First-principles data

Compound	Symmetry	Method	MLIP-relaxed volume [Å^3/atom]	Formation energy from a machine learning potential at its own optimized geometries [eV per atom]	MLIP energy above competing phases (MLIP-relaxed structures) [meV atom⁻¹]	experiment
Nb6Pd7Zn16	Fm-3m, cubic	the learned potential PET-MAD, at its own relaxed structure and not DFT's	15.17	-0.296	116	-
Sr2Ga3Si4	C2/m, monoclinic	the learned potential PET-MAD, at its own relaxed structure and not DFT's	22.08	-0.244	168	-
CuPtSe2	F-43m	the learned potential PET-MAD, at its own relaxed structure and not DFT's	19.23	-0.089	269	-
ZrF4	C2/m, monoclinic	the learned potential PET-MAD, at its own relaxed structure and not DFT's	12.24	-4.013	41	ZrF4 (P42/m): volume = 12.04 Å³/atom (293 K, diffraction); ZrF4 (monoclinic, C2/c): formation enthalpy = -1911.3 kJ/mol (298 K)
Zn5Ta2O5	P1, triclinic	the learned potential PET-MAD, at its own relaxed structure and not DFT's	14.41	-1.669	135	-
Y2Zn2O5	C2/c	the learned potential PET-MAD, at its own relaxed structure and not DFT's	13.93	-2.805	97	-
Au2ZrTiO5	Cm, monoclinic	the learned potential PET-MAD, at its own relaxed structure and not DFT's	13.51	-1.936	457	-
LaVP2	I4/mcm, tetragonal	the learned potential PET-OMATPES, at its own relaxed structure and not DFT's	21.17	-0.947	409	-